crystal; space group; case; method; remark; result; lab value
tetragonal Cs₅AuO₂Se; #123; -; optB88-vdW; doubtful; electron effective mass 0.96 m_e; -
tetragonal MgTaIr₂; #123; -; SevenNet-l3i5 (machine-learned potential); -; formation energy -0.65 eV/atom; -
monoclinic Ga₄NP₂As; #8; (001)-plane biaxial strain: -1.2%; r2SCAN; -; theoretical band gap 0.00 eV; -
chalcopyrite CuAlSe2; I-42d; -; HSE06; -; volume 21.9 Å³/atom; volume = 21.54 Å³/atom (diffraction)
ScBiO3; R-3; at 2 GPa; r²SCANh; -; theoretical band gap 3.40 eV; -
tetragonal NbIr₂; #139; -; r2SCAN; -; "density of states within about 0.2 eV of the Fermi level 1.348 states/eV per atom; mean Fermi velocity 2.877 10⁵ m/s"; -
tetragonal Li₂BaTe₂; #139; -; PBEsol+D3; -; electron effective mass 0.33 m_e; -
cubic GaAl₆BN₈; #216; under 1.5 GPa; PBEsol; -; "lowest optical phonon at the zone centre (negative if imaginary) 181.4 cm⁻¹; mean lattice thermal conductivity at 300 K 47.48 W/(m K); mean lattice thermal conductivity at 300 K with a single isotope of each element 48.82 W/(m K)"; -